DFT results

GGA-PBEsol predicts that the point defect Ir_Pt in HfPtGe (space group P31m) (1 in 9) (remark: doubtful: the cells may differ in a second way, such as a distortion that only some of them made, so their differences needn't come from the stated change) has a density of electronic states g(E) within roughly 0.4 eV on either side of the Fermi level of 0.398 states/eV per atom.

r2SCAN meta-GGA gives a (311)-oriented L12 Ag3In surface (6.2 Å film) a work function Φ of 4.14 eV.

r2SCAN meta-GGA predicts that the point defect Ga_Zn (site 1 of 3) in CdHg2Zn3S6 (space group P3m1) (1 in 12) has a substitutional energy of 1.11 eV.

r2SCAN meta-GGA predicts that a (001)-oriented EuNiSi2 surface (space group Cmcm) (6.0 Å film) (remark: not the ground state) has a work function Φ of 3.82 eV.

GGA-PBEsol gives a (100)-oriented GdCuO3 surface (space group Pnma) (12.5 Å film) a net magnetic moment μ of 1.40 μB per atom.

r2SCAN meta-GGA predicts that Ga substituting for Zn in ZnO2 (space group Pa-3) (1 in 16) has a length of lattice vector a of 4.873 Å, a mean distance between the dopant and its 6 nearest neighbours of 2.002 Å and an atomic volume change ΔΩ/Ω_0 of 0.021 %.

r2SCAN meta-GGA predicts that the point defect Va_Sr^{×} (4-fold site) in Sr5Ag3 (space group Fmmm) (32-atom cell, Sr-rich) has a formation energy of 0.74 eV.

r2SCAN+SOC gives La3Rh2PtSn3 (space group P-62m) a density of electronic states g(E) within roughly 0.2 eV on either side of the Fermi level of 0.554 states/eV per atom.

GGA-PBEsol predicts that RbHg2F5 (space group Immm) has a computed maximum bandgap in the neighbourhood of the Fermi energy of 1.427 eV and a computed HOMO-LUMO gap of 1.427 eV.

PET-OMat-S (machine-learned potential) gives the point defect Ru_Ir in MgNbIrNi (space group F-43m) (1 in 8) a substitutional energy of 0.68 eV.

r2SCAN+SOC gives a (010)-oriented Ag5Cu4 surface (space group Fmm2) (5.9 Å film) a density of electronic states g(E) within roughly 0.2 eV on either side of the Fermi level of 0.340 states/eV per atom.

HSE06 hybrid DFT predicts that a (010) film of Mg5CdS6 (about 11 Å thick ({110} on the underlying cubic axes), with Se for the outermost S) has a computed E_g^dir of 1.827 eV.

HSE06 hybrid DFT gives a (010)-oriented BaCaSi surface (space group Pnma) (7.5 Å film) an electron affinity of 2.51 eV.

EV93 predicts that the point defect Ta_V in Mg3VO4 (space group Cmmm) (1 in 4) has a computed HOMO-LUMO gap of 0.122 eV.

r2SCAN+SOC gives a (11-20)-oriented AuIn2Sn2Sb surface (space group R-3m) (5.4 Å film) (remark: doubtful: it includes the strain energy of another functional's geometry) a surface formation energy of 0.31 J m-2.

optB86b-vdW predicts that the (10-10) surface of Ag3Te (space group P63/mmc) (10.7 Å film) (remark: doubtful: it includes the strain energy of another functional's geometry) has a surface formation energy of 0.48 J m-2.

r2SCAN-L predicts that the point defect Sb_Ti (site 2 of 2) in barium titanate (space group C2221) (1 in 6) (remark: doubtful: it includes the strain energy of another functional's geometry) has a substitutional energy of 6.29 eV.

MACE-MPA-0 (machine-learned potential) gives the point defect Va_Ag^{×} in Au3Ag (space group P63/mmc) (24-atom cell, Ag-rich) a formation energy of 0.65 eV.

r2SCAN meta-GGA predicts that the (11-20) surface of Zr2TiN (space group P63/mmc) (6.3 Å film) has a surface formation energy of 2.04 J m-2.

GGA-PBEsol predicts that CaRu4Sn6 (space group I-42m) has a lowest zone-center optical phonon frequency (negative if imaginary) of 66.01 1/cm.

DFT-LDA gives a neutral Ru-on-Fe antisite in RuFeP4 (space group P2/m) (24-atom cell, from the pure elements) (remark: doubtful: it includes the strain energy of another functional's geometry) a formation energy of -0.05 eV.

MS1 predicts that TiGeTe6 (space group C2/m) has a computed E_g^dir of 0.432 eV.

PET-OMat-S (machine-learned potential) gives Mo2Rh2Pt5 (space group C2/m) a volume of 15.1 Å^3/atom.

r2SCAN meta-GGA predicts that the point defect Bi_Sn in Nb4SnC2P (space group P-6m2) (1 in 4) has a substitutional energy of 0.84 eV.

r2SCAN meta-GGA gives a (10-10)-oriented RuIr3 surface (space group P63/mmc) (9.4 Å film) a surface formation energy of 2.75 J m-2.

optB88-vdW gives TaNbCN (space group P63mc) a density of electronic states g(E) within roughly 0.4 eV on either side of the Fermi level of 0.317 states/eV per atom.

HSE06+D3(BJ) predicts that the point defect S_i^{×} in TaSn4S7Se3 (space group P3m1) (45-atom cell) has a density of electronic states g(E) within roughly 0.4 eV on either side of the Fermi level of 0.124 states/eV per atom.

r2SCAN meta-GGA predicts that a (10-10)-oriented Rb2PuCl6 surface (space group P-3m1) (18.8 Å film) has an ionization potential of 6.07 eV.

r2SCAN-L gives the point defect Va_Ga^{×} in ordered Ba0.5Ca0.5GaSi (space group P63/mmc) (36-atom cell) a density of electronic states g(E) within roughly 0.4 eV on either side of the Fermi level of 0.376 states/eV per atom.

Measurements on BaNd2CoO5 (Immm) find a = 3.808, b = 5.956, c = 11.8 Å (diffraction, on the paper's own axes). GGA-PBEsol gives BaNd2CoO5 (space group Immm) a length of lattice vector a of 3.710 Å, a b-axis lattice constant of 5.858 Å, a unit-cell parameter c of 11.57 Å, a ρ of 7.460 g/cm3, a nearest-neighbor distance averaged over all atoms of 2.223 Å and a shortest interatomic distance of 1.855 Å.

HSE06 hybrid DFT predicts that MoNi2Cu (space group P4/mmm) (remark: doubtful: it includes the strain energy of another functional's geometry) has a formation energy from the elements of 0.13 eV atom⁻¹.

GGA-PBEsol predicts that a (100)-oriented HfSe surface (space group I41md) (5.3 Å film) has a work function Φ of 4.15 eV.